First-principles data

CsCl-type MgTl was studied in PBEsol, where its average DOS within approximately ±0.2 eV of the Fermi level equals 0.376 states/eV per atom, its Fermi-surface average of v$_F$ equals 13.22 10⁵ m/s, its modulus of rigidity (Hill average) equals 6.04 GPa, its polycrystalline Young's modulus (Hill) equals 17.25 GPa, its elastic stiffness coefficient c$_{11}$ equals 43.68 GPa and its elastic stiffness coefficient c$_{12}$ equals 37.76 GPa.
Within r2SCAN, trigonal InAuPdSn in No. 156 is found to have an average DOS within approximately ±0.2 eV of the Fermi level of 0.483 states/eV per atom, a Fermi-surface average of v$_F$ of 8.356 10⁵ m/s, a modulus of rigidity (Hill average) of 21.12 GPa, a polycrystalline Young's modulus (Hill) of 59.24 GPa, an elastic stiffness coefficient c$_{11}$ of 112.7 GPa and an elastic stiffness coefficient c$_{12}$ of 96.29 GPa.
Mo2N in P42/mnm was studied in PBEsol, where its average DOS within approximately ±0.2 eV of the Fermi level equals 0.701 states/eV per atom, its Drude ħω_p (rms average over x, y and z) equals 4.090 eV, its free-carrier plasma energy in the ab plane equals 3.621 eV, its c-axis Drude plasma frequency equals 4.896 eV, its (ρλ)_avg over directions equals 10.76 10⁻¹⁶ Ω m² and its bulk resistivity × MFP, basal plane equals 13.53 10⁻¹⁶ Ω m².
tetragonal RhO$_2$ in No. 136 (-3% equibiaxial strain in (110)) was studied in PBE, where its average DOS within approximately ±0.2 eV of the Fermi level equals 0.608 states/eV per atom, its E(ε) − E(0) equals 38.66 meV per atom and its ⟨σ$_∥$⟩ (tension positive) equals -20.51 GPa.
In the lab, unstrained Ag (Fm-3m) shows a plasma energy of 9.1 eV (300 K, infrared Drude fit), a plasma energy of 9.02 eV (Drude fit to optical data) and a plasma energy of 9.01 eV. Within r2SCAN, hcp Ag (-0.5% equibiaxial strain in (0001)) is found to have an average DOS within approximately ±0.2 eV of the Fermi level of 0.275 states/eV per atom, a Fermi-surface average of v$_F$ of 13.85 10⁵ m/s, a Drude ħω_p (rms average over x, y and z) of 9.255 eV, a free-carrier plasma energy in the ab plane of 9.267 eV, a c-axis Drude plasma frequency of 9.233 eV and a (ρλ)_avg over directions of 8.442 10⁻¹⁶ Ω m².
Within r2SCAN, 3R-CaSi$_2$ (+2.4% uniaxial deformation along [11$\bar{2}$0], cell otherwise fixed) is found to have an average DOS within approximately ±0.2 eV of the Fermi level of 0.187 states/eV per atom, a Fermi-surface average of v$_F$ of 4.208 10⁵ m/s, a Drude ħω_p (rms average over x, y and z) of 2.165 eV, a (ρλ)_avg over directions of 52.11 10⁻¹⁶ Ω m², an E(ε) − E(0) of 5.158 meV per atom and a uniaxial tensile stress (negative in compression) of 3.040 GPa.
When W (Im-3m) is measured, the product of resistivity and mean free path is 10.1 10⁻¹⁶ Ω m² (film, by Fuchs' model, Fuchs-Sondheimer fit of resistivity against thickness). When unstrained W (Im-3m) is measured, the plasma energy is 7 eV (infrared surface-wave interferometry), the plasma energy is 6.4 eV and the plasma energy is 6.41 eV (Drude fit by eye to infrared optical constants). Within PBEsol, body-centered cubic W (+2% biaxial (111) strain at constant perpendicular cell length) is found to have an average DOS within approximately ±0.2 eV of the Fermi level of 0.459 states/eV per atom, a Fermi-surface average of v$_F$ of 7.838 10⁵ m/s, a Drude ħω_p (rms average over x, y and z) of 7.398 eV, a free-carrier plasma energy in the ab plane of 7.353 eV, a c-axis Drude plasma frequency of 7.486 eV and a (ρλ)_avg over directions of 8.613 10⁻¹⁶ Ω m².
Within LDA, LaRuSi3 in I4mm is found to have an average DOS within approximately ±0.2 eV of the Fermi level of 0.359 states/eV per atom.
tetragonal LaIrSi$_3$ in No. 107 was studied in r2SCAN+rVV10, where its average DOS within approximately ±0.2 eV of the Fermi level equals 0.300 states/eV per atom.
orthorhombic Nb$_2$IrCu in No. 25 (same cell size and shape as Mo$_2$IrCu) was studied in r2SCAN+D3(BJ)-ATM, where its average DOS within approximately ±0.2 eV of the Fermi level equals 0.718 states/eV per atom and its Fermi-surface average of v$_F$ equals 3.892 10⁵ m/s.
Within WC, TaTiC in P3m1 is found to have an average DOS within approximately ±0.2 eV of the Fermi level of 0.983 states/eV per atom and a Fermi-surface average of v$_F$ of 2.658 10⁵ m/s.
hexagonal close-packed Re (+2.4% equibiaxial strain in (0001)) was studied in AM05, where its average DOS within approximately ±0.2 eV of the Fermi level equals 0.909 states/eV per atom, its Drude ħω_p (rms average over x, y and z) equals 7.217 eV, its free-carrier plasma energy in the ab plane equals 6.652 eV, its c-axis Drude plasma frequency equals 8.232 eV, its (ρλ)_avg over directions equals 5.934 10⁻¹⁶ Ω m² and its bulk resistivity × MFP, basal plane equals 6.745 10⁻¹⁶ Ω m².
Within PBE, rhombohedral Ga$_2$Se$_3$ in No. 167 (remark: doubtful) is found to have an average DOS within approximately ±0.2 eV of the Fermi level of 0.029 states/eV per atom.
tetragonal HfZrC$_2$ in No. 129 was studied in PBE, where its average DOS within approximately ±0.2 eV of the Fermi level equals 0.145 states/eV per atom.
hexagonal WSi in No. 187 was studied in PBEsol, where its average DOS within approximately ±0.2 eV of the Fermi level equals 0.327 states/eV per atom, its Fermi-surface average of v$_F$ equals 4.881 10⁵ m/s, its modulus of rigidity (Hill average) equals 117.8 GPa, its polycrystalline Young's modulus (Hill) equals 302.3 GPa, its elastic stiffness coefficient c$_{11}$ equals 306.2 GPa and its elastic stiffness coefficient c$_{12}$ equals 147.2 GPa.
cubic VRuSi in No. 216 was studied in PBEsol, where its average DOS within approximately ±0.2 eV of the Fermi level equals 1.573 states/eV per atom, its Fermi-surface average of v$_F$ equals 2.288 10⁵ m/s, its modulus of rigidity (Hill average) equals 39.28 GPa, its polycrystalline Young's modulus (Hill) equals 110.6 GPa, its elastic stiffness coefficient c$_{11}$ equals 238.6 GPa and its elastic stiffness coefficient c$_{12}$ equals 179.3 GPa.